orthorhombic barium strontium copper oxide (BaSr3Cu2O6) [Pmm2] by HSE06 → calculated least direct gap 3.27 eV
Sn5TeS4 [Pnma] by HSE06 → calculated least direct gap 1.36 eV
tetragonal zinc arsenide (ZnAs2) [I4122] by HSE06 → calculated least direct gap 1.49 eV, calculated band gap with spin-orbit coupling 0.99 eV, density 5.50 g/cm³, energy above competing phases 74 meV/atom; vs expt.: ZnAs2 (P21/c): band gap 0.92 eV; ZnAs2 (orthorhombic): density 5.08 g/cm³
trigonal strontium osmium oxide (SrOs2O6) [P-31m] by HSE06 → calculated least direct gap 2.47 eV, calculated band gap with spin-orbit coupling 2.22 eV
orthorhombic AsSiTe [Pnna] by HSE06+D3 → calculated least direct gap 1.63 eV, density 4.93 g/cm³, energy above competing phases 19 meV/atom
HgTiO3 [R-3c] by r2SCAN+rVV10 → calculated least direct gap 1.83 eV
wurtzite-derived GeMgN2 by HSE06 → calculated least direct gap 4.18 eV, calculated band gap with spin-orbit coupling 4.18 eV; vs expt.: GeMgN2 (Pna21): band gap 4.28 eV (film, optical transmittance)
tetragonal AgAl3As2Se2 [P-4m2] by HSE06 → calculated least direct gap 2.08 eV, calculated band gap with spin-orbit coupling 2.01 eV
tetragonal ordered Ge0.5Si0.5S2 [I-4] by HSE06 → calculated least direct gap 3.82 eV, density 2.69 g/cm³, energy above competing phases 38 meV/atom
monoclinic Hg3O7S2 [C2] by r2SCAN+D4 → calculated least direct gap 3.01 eV, calculated band gap with spin-orbit coupling 2.89 eV
orthorhombic potassium indium selenide (K5InSe4) [Pbca] by HSE06 → calculated least direct gap 2.83 eV
hexagonal BN by HSE06 → calculated least direct gap 6.02 eV; vs expt.: BN (hexagonal (h-BN), P63/mmc): smallest direct gap 6.4 eV (film, 300 K, photocurrent spectroscopy)